First-principles data

## A15 V3Au (space group Pm-3n), +1.6% biaxial strain in the (110) plane
DFT-HSE06 results
mean atomic volume: 14 A^3/atom
experiment: unstrained V3Au (Pm-3m): volume 15.57 Å³/atom (diffraction)

## ordered PbGe0.5Sn0.5 (space group P3m1, no. 156)
AM05 results
mean atomic volume: 35 A^3/atom

## Si3GeSn2 (space group I-4m2), +3% biaxial strain in the (001) plane
PET-OMat-S (machine-learned potential) results
mean atomic volume: 27 A^3/atom

## ordered Ge0.125Si0.875 (space group I-42m, no. 121)
revTPSS results
mean atomic volume: 20 A^3/atom